{"compound": "Bi2MgSnO6", "space_group": "R3, rhombohedral", "method": "r2SCAN", "linear pressure coefficient of Eg [meV/GPa]": -9.9, "computed band gap volume deformation potential [eV]": 0.88, "computed hydrostatic deformation potential of the lowest direct gap (dE/d ln V) [eV]": 0.87, "bulk modulus B [GPa]": 88.9}
{"compound": "FeP2O6", "space_group": "C2/c, monoclinic", "method": "r²SCAN+U", "linear pressure coefficient of Eg [meV/GPa]": -17.9, "computed band gap volume deformation potential [eV]": 1.12, "computed hydrostatic deformation potential of the lowest direct gap (dE/d ln V) [eV]": 1.13, "volume dependence of the magnetic moment, ∂ln m/∂ln V": 0.01, "bulk modulus B [GPa]": 62.8}
{"compound": "Sr2Pb", "space_group": "Pnma", "method": "r2SCAN", "linear pressure coefficient of Eg [meV/GPa]": 74.3, "computed band gap volume deformation potential [eV]": -1.82, "computed hydrostatic deformation potential of the lowest direct gap (dE/d ln V) [eV]": -1.82, "bulk modulus B [GPa]": 24.5}
{"compound": "Pb2SiS4", "space_group": "P21/c", "method": "r2SCAN", "linear pressure coefficient of Eg [meV/GPa]": -130, "computed band gap volume deformation potential [eV]": 2.46, "computed hydrostatic deformation potential of the lowest direct gap (dE/d ln V) [eV]": 2.40, "bulk modulus B [GPa]": 18.9}
{"compound": "Y2Ag3SbSe6", "space_group": "C2/m, monoclinic", "method": "r2SCAN", "linear pressure coefficient of Eg [meV/GPa]": -19.1, "computed band gap volume deformation potential [eV]": 1.15, "computed hydrostatic deformation potential of the lowest direct gap (dE/d ln V) [eV]": 0.22, "bulk modulus B [GPa]": 60.4}
{"compound": "C8H14O8", "space_group": "P-1, triclinic", "method": "r²SCAN+rVV10", "linear pressure coefficient of Eg [meV/GPa]": -28.5, "computed band gap volume deformation potential [eV]": 0.49, "computed hydrostatic deformation potential of the lowest direct gap (dE/d ln V) [eV]": 0.79, "bulk modulus B [GPa]": 17.2}
{"compound": "BaHgGeS4", "space_group": "Ama2, orthorhombic", "method": "r²SCAN+rVV10", "linear pressure coefficient of Eg [meV/GPa]": -36.7, "computed band gap volume deformation potential [eV]": 1.37, "computed hydrostatic deformation potential of the lowest direct gap (dE/d ln V) [eV]": 1.37, "bulk modulus B [GPa]": 37.2}
{"compound": "Tl2TiF6", "space_group": "P-3m1, trigonal", "method": "r2SCAN", "linear pressure coefficient of Eg [meV/GPa]": -169, "computed band gap volume deformation potential [eV]": 5.77, "computed hydrostatic deformation potential of the lowest direct gap (dE/d ln V) [eV]": 5.38, "bulk modulus B [GPa]": 34.1}
{"compound": "Sr3La4O9", "space_group": "Cc, monoclinic", "method": "r2SCAN", "linear pressure coefficient of Eg [meV/GPa]": -8.9, "computed band gap volume deformation potential [eV]": 0.88, "computed hydrostatic deformation potential of the lowest direct gap (dE/d ln V) [eV]": 0.66, "bulk modulus B [GPa]": 98.5}
{"compound": "C10H4F2", "space_group": "P21/c, monoclinic", "method": "r²SCAN+rVV10", "linear pressure coefficient of Eg [meV/GPa]": -88.1, "computed band gap volume deformation potential [eV]": 1.07, "computed hydrostatic deformation potential of the lowest direct gap (dE/d ln V) [eV]": 1.07, "bulk modulus B [GPa]": 12.1}
{"compound": "Ag2AuSbS4", "space_group": "Pmn21, orthorhombic", "method": "r2SCAN", "linear pressure coefficient of Eg [meV/GPa]": 10.4, "computed band gap volume deformation potential [eV]": -0.38, "computed hydrostatic deformation potential of the lowest direct gap (dE/d ln V) [eV]": -1.66, "bulk modulus B [GPa]": 36.8}
{"compound": "tinaksite (K2NaCa2TiSi7O19(OH))", "method": "r2SCAN", "linear pressure coefficient of Eg [meV/GPa]": 34.3, "computed band gap volume deformation potential [eV]": -2.15, "computed hydrostatic deformation potential of the lowest direct gap (dE/d ln V) [eV]": -2.15, "bulk modulus B [GPa]": 62.7}
{"compound": "Cs6Fe2O5", "space_group": "Cm, monoclinic", "method": "r²SCAN+U+rVV10", "linear pressure coefficient of Eg [meV/GPa]": 126, "computed band gap volume deformation potential [eV]": -4.02, "computed hydrostatic deformation potential of the lowest direct gap (dE/d ln V) [eV]": -3.98, "volume dependence of the magnetic moment, ∂ln m/∂ln V": 0.12, "bulk modulus B [GPa]": 32.0}
{"compound": "AgZnF3", "space_group": "R-3, rhombohedral", "method": "r2SCAN", "linear pressure coefficient of Eg [meV/GPa]": -15.0, "computed band gap volume deformation potential [eV]": 1.22, "computed hydrostatic deformation potential of the lowest direct gap (dE/d ln V) [eV]": 1.22, "bulk modulus B [GPa]": 80.9}
{"compound": "Cu3Mo2O10", "space_group": "P21/c, monoclinic", "method": "r2SCAN", "linear pressure coefficient of Eg [meV/GPa]": 0.2, "computed band gap volume deformation potential [eV]": -0.01, "computed hydrostatic deformation potential of the lowest direct gap (dE/d ln V) [eV]": 1.18, "volume dependence of the magnetic moment, ∂ln m/∂ln V": -0.02, "bulk modulus B [GPa]": 31.7}
{"compound": "La2YScO6", "space_group": "P21/c, monoclinic", "method": "r2SCAN", "linear pressure coefficient of Eg [meV/GPa]": 10.6, "computed band gap volume deformation potential [eV]": -1.64, "computed hydrostatic deformation potential of the lowest direct gap (dE/d ln V) [eV]": -1.91, "bulk modulus B [GPa]": 155}
{"compound": "IF3", "space_group": "Pnma", "method": "r²SCAN+rVV10", "linear pressure coefficient of Eg [meV/GPa]": -86.1, "computed band gap volume deformation potential [eV]": 1.91, "computed hydrostatic deformation potential of the lowest direct gap (dE/d ln V) [eV]": 1.42, "bulk modulus B [GPa]": 22.2}
{"compound": "C6H8CdN10S2", "space_group": "P21/c, monoclinic", "method": "r²SCAN+rVV10", "linear pressure coefficient of Eg [meV/GPa]": -42.6, "computed band gap volume deformation potential [eV]": 0.72, "computed hydrostatic deformation potential of the lowest direct gap (dE/d ln V) [eV]": 0.66, "bulk modulus B [GPa]": 17.0}
{"compound": "BaMn2(PO4)2", "space_group": "R-3, rhombohedral", "method": "r²SCAN+U", "linear pressure coefficient of Eg [meV/GPa]": 50.7, "computed band gap volume deformation potential [eV]": -3.13, "computed hydrostatic deformation potential of the lowest direct gap (dE/d ln V) [eV]": -2.86, "volume dependence of the magnetic moment, ∂ln m/∂ln V": 0.03, "bulk modulus B [GPa]": 61.8}
{"compound": "PtRhF6", "space_group": "P-1, triclinic", "method": "r2SCAN", "linear pressure coefficient of Eg [meV/GPa]": 0.6, "computed band gap volume deformation potential [eV]": -0.03, "computed hydrostatic deformation potential of the lowest direct gap (dE/d ln V) [eV]": -0.66, "volume dependence of the magnetic moment, ∂ln m/∂ln V": 0.27, "bulk modulus B [GPa]": 55.4}
{"compound": "Ho2O3", "space_group": "Ia-3", "method": "r2SCAN", "remark": "4f levels left out", "linear pressure coefficient of Eg [meV/GPa]": 26.4, "computed band gap volume deformation potential [eV]": -4.21, "computed hydrostatic deformation potential of the lowest direct gap (dE/d ln V) [eV]": -4.39, "bulk modulus B [GPa]": 160, "experimental value": "bulk modulus = 155 GPa (powder, equation of state)"}
{"compound": "Sc2O2S", "space_group": "Fddd, orthorhombic", "method": "r2SCAN", "linear pressure coefficient of Eg [meV/GPa]": 10.0, "computed band gap volume deformation potential [eV]": -1.48, "computed hydrostatic deformation potential of the lowest direct gap (dE/d ln V) [eV]": -1.48, "bulk modulus B [GPa]": 148}
{"compound": "rossite (CaV2O6·4H2O)", "method": "r2SCAN", "linear pressure coefficient of Eg [meV/GPa]": 29.2, "computed band gap volume deformation potential [eV]": -1.23, "computed hydrostatic deformation potential of the lowest direct gap (dE/d ln V) [eV]": -2.14, "bulk modulus B [GPa]": 42.1}
{"compound": "Gd2GeI2", "space_group": "P-3m1, trigonal", "method": "r²SCAN+rVV10", "linear pressure coefficient of Eg [meV/GPa]": -78.9, "computed band gap volume deformation potential [eV]": 1.96, "computed hydrostatic deformation potential of the lowest direct gap (dE/d ln V) [eV]": 1.96, "volume dependence of the magnetic moment, ∂ln m/∂ln V": 0.01, "bulk modulus B [GPa]": 24.8}